Calculated properties

## rutile GeO2 (space group P42/mnm), (100) surface, 11.2 Å film
HSE06 results
calculated band gap Eg: 3.55 eV
observed: bulk GeO2 (rutile, P42/mnm): band gap 4.68 eV (10 K, optical absorption)

## FeGa2Te4 (space group P-42m), neutral Fe self-interstitial, 28-atom cell
PBEsol results
remark: not the ground state
average DOS within approximately ±0.4 eV of the Fermi level: 0.525 states/eV per atom
near-EF spin polarization: -64.42 %
total magnetic moment per cell: 17.81 μ_B
highest spin moment of any atom: 2.968 μ_B

## F3KRb2 (space group C2/c)
PET-MAD-S 1.6+D3(BJ) (machine-learned potential) results
formation enthalpy: -2.97 eV atom⁻¹

## wurtzite CGe (space group P6_3mc)
PBE+D3(BJ) results
calculated band gap Eg: 2.35 eV